formula, symmetry, case, lab value, theory, remark, calculated smallest direct gap [eV]
YCl3, R-3, at 1 GPa, -, r2SCAN+D3(BJ), -, 5.264
SiGeP₂O, P2₁, -, -, PBE+D3(BJ), -, 1.484
Al₂AsSb, R3m, uniaxially strained by +2% along [11-20], -, PBE0, -, 1.584
CaSrNF, R3m, biaxially strained by +0.5% in the (0001) plane, -, PBEsol, -, 1.837
SrZrO3, P4mm, at 5 GPa, -, GW (G0W0 from LDA), -, 5.680
CdZnO₂, P3m1, biaxially strained by -0.75% in the (0001) plane, -, PBE, doubtful: the gap is so narrow that the bands may be crossed or inverted, 0.025
MgGeSb₂, Pna2₁, biaxially strained by -1% in the (001) plane, -, PBE, -, 0.401
zinc-blende CdS, F-43m, "+3% (111) biaxial strain, out-of-plane dimension fixed", "unstrained CdS (sphalerite, F-43m): band gap = 2.42 eV (298 K)", HSE06@PBE, -, 1.670
In₃PAs₂, P3m1, "+3% (0001) biaxial strain, out-of-plane dimension fixed", "unstrained In3PAs2 (alloy, F-43m): band gap = 0.7 eV (0 K, transmission edge and photoluminescence)", SCAN, doubtful: the gap is so narrow that the bands may be crossed or inverted, 0.060
ScGaO₃, Cm, -, -, PBE, -, 2.815
alpha-BeO, -, -, band gap = 10.6 eV (wurtzite), HSE06@PBE, -, 9.508
Ca4PdO6, R-3c, -, -, PBE, -, 1.785
GeSi₇, Amm2, -, -, PBE0, -, 1.956
In₃GaSe₃S, P3m1, "+1.6% (0001) biaxial strain, out-of-plane dimension fixed", -, PBE+D3(BJ), -, 0.167
Cd₂SnSiN₄, Pc, shear strain of +3% between the [010] and [001] directions, -, WC, -, 0.580
TaVO5, I4mm, -, -, PBEsol, -, 0.151